DFT results

PBE+D3(BJ) run on TiSnS4 [C2/m, monoclinic] finished: volume per atom = 20.5 Å³ per atom
r²SCAN run on stephanite (Ag5SbS4) finished: volume per atom = 21.3 Å³ per atom; vs expt.: volume = 21.06 Å³/atom (diffraction)
PET-OMat-S (machine-learned potential) run on Pt6CoNiSi8 [Cm, monoclinic] finished: volume per atom = 14.5 Å³ per atom
r²SCAN run on 6H-ZnS [P63mc, hexagonal] finished: volume per atom = 19.6 Å³ per atom; vs expt.: ZnS (10-layer polytype, P63mc): volume = 19.76 Å³/atom (diffraction)